Calculated properties

trigonal WMo3S7Se (space group No. 156) (-1% equibiaxial strain in (0001)) was studied in PBE+D3(BJ), where its mh* (harmonic average over directions) equals 1.049 m₀, its strain energy equals 3.136 meV atom⁻¹ and its average in-plane stress (tensile positive) equals -2.897 GPa.
zinc-blende CdS (space group F-43m) (+1.5% biaxial strain in the (110) plane) was studied in DFT (PBEsol), where its theoretical minimum direct band gap equals 0.895 eV. Measurements on unstrained CdS (sphalerite, F-43m) find a band gap of 2.42 eV (298 K).
Within RPBE, rhombohedral Ti5CN4 (space group No. 166) (lattice fixed to that of Hf5CN4) is found to have a N(E) within ~0.2 eV of EF of 0.561 states/eV per atom.
Within DFT-LDA, hexagonal RbVCl3 (space group No. 194) (+2.25% equibiaxial strain in (0001)) is found to have a theoretical band gap of 0.00 eV.
tetragonal Na2Zn2CSe (space group No. 99) (uniaxial strain ε = -1.5% along [110]) was studied in PET-OMat-S (machine-learned potential), where its strain energy equals 1.096 meV atom⁻¹ and its uniaxial stress (tension positive) equals -1.254 GPa.
Within MACE-MPA-0 (machine-learned potential), orthorhombic ordered CrP0.5As0.5 (space group No. 31) is found to have a ΔEf of -0.35 eV per atom.
NiCu (space group P-6m2) was studied in DFT (PBEsol), where its average Fermi velocity equals 3.553 10⁵ m/s.
trigonal CaMg2Bi2 (space group No. 164) (+1% equibiaxial strain in (0001)) was studied in r2SCAN meta-GGA, where its wavenumber of the lowest-lying optical phonon at the Brillouin zone centre (negative if imaginary) equals 57.85 cm⁻¹.
orthorhombic zinc metagermanate (space group No. 62) was studied in HSE06@PBE, where its theoretical band gap equals 3.84 eV.
Within DFT (PBEsol), trigonal Cu2ZnSnO4 (space group No. 164) (-2.4% biaxial strain parallel to (0001), zero out-of-plane strain) is found to have a mean nearest-neighbor separation of 1.869 Å, a smallest first-neighbour distance of oxygen of 1.752 Å and a distance from oxygen to the furthest atom in its first coordination sphere of 1.859 Å.
Within r2SCAN meta-GGA, TaNbCo3Cu3 (space group P-6m2) (+2.4% biaxial strain in the (11-20) plane) is found to have an out-of-plane strain ε⊥ for the (11-20) orientation of -2.065 %.
LaIrSi3 (space group I4mm) was studied in DFT (PBE), where its volume equals 18.3 Å³ per atom. In experiments on it, the volume is 18.04 Å³/atom (diffraction).
Within PET-MAD-S 1.6+D3(BJ) (machine-learned potential), monoclinic ordered Hf0.5Ti0.5Cl4 (space group No. 3) is found to have a shear modulus (VRH average) of 8.18 GPa and a Young's modulus E in the Hill approximation of 20.35 GPa.
monoclinic ordered Hf0.5Zr0.5N (space group No. 12) was studied in DFT (PBE), where its volume equals 11.9 Å³ per atom.
Within DFT (PBE), monoclinic indium disilicate (space group No. 12) is found to have a volume of 12.4 Å³ per atom. As measured, it has a volume of 11.89 Å³/atom (300 K, diffraction).
Within DFT (PBEsol), Sc3InN4 (space group P-43m) (+1% biaxial strain in the (111) plane, other dimensions held) is found to have a theoretical band gap of 2.01 eV.
monoclinic ordered W0.5Mo0.5O3 (space group No. 11) (+2% biaxial strain parallel to (001), zero out-of-plane strain) was studied in rVV10 (remark: doubtful), where its strain energy equals 9.302 meV atom⁻¹.
Within Stillinger-Weber (force field), CdHgSeTe (space group R3m) (remark: without LO-TO splitting) is found to have a top zone-centre optical mode of 240 cm⁻¹.
rhombohedral YAlN2 (space group No. 160) was studied in HSE06@PBE, where its theoretical band gap equals 2.88 eV.
rhombohedral RbYS2 (space group No. 166) (+2% biaxial strain parallel to (11-20), zero out-of-plane strain) was studied in HSE06@PBE, where its theoretical band gap equals 3.42 eV. In the lab, RbYS2 (R-3m) shows a band gap of 4.04 eV (doped, band edge in photoluminescence excitation).
Within r2SCAN meta-GGA, rhombohedral ordered Sc0.5Ga0.5N (space group No. 166) (remark: without LO-TO splitting) is found to have a top zone-centre optical mode of 659 cm⁻¹.
Within PBE+SOC, a sheet of Ga2SeS (+1% biaxial strain in its plane) is found to have a me* of 0.19 m₀.
Within DFT-LDA, rock-salt lanthanum nitride (space group No. 225) is found to have a ΔEf of -1.57 eV per atom. When it is measured, the formation enthalpy is -303.3 kJ/mol (298 K, Barin thermochemical tables).
Within DFT (PBE), Ni2InSb (space group P21) (at 4 GPa) is found to have a volume of 16.2 Å³ per atom.
GaAl2NAs2 (space group Imm2) was studied in DFT-LDA, where its N(E) within ~0.2 eV of EF equals 0.030 states/eV per atom.
Within DFT (PBE), a sheet of HfSnS4 is found to have a mean nearest-neighbor separation of 2.564 Å, a thickness t measured between outermost atomic centres of 2.926 Å, an a-axis length of 3.662 Å, a b of 6.437 Å and an average distance from the Hf site to its 6 nearest neighbors of 2.573 Å.
rhombohedral BaAl2HfO6 (space group No. 155) was studied in HSE06 hybrid DFT, where its theoretical band gap equals 4.69 eV.
Within DFT (PBE), a nanosheet of GST124 (remark: doubtful) is found to have an IP of 4.58 eV.
Within DFT (PBE), layered hexagonal scandium nitride is found to have a theoretical band gap of 0.47 eV. As measured, ScN (Fm-3m) has a band gap of 0.9 eV.
Within DFT-LDA, NbVP2 (space group Imm2) (-3% biaxial strain in the (001) plane) is found to have a theoretical band gap of 0.00 eV.
La2MnPtO6 (space group P21/c) was studied in r2SCAN meta-GGA, where its maximum spin magnetic moment on a single atom equals 4.370 μ_B.
Within PBE+D3(BJ), trigonal TiSSe (space group No. 164) is found to have an a-axis length of 3.381 Å, a c of 12.00 Å, a density of 4.443 g/cm3 and a mean nearest-neighbor separation of 2.467 Å.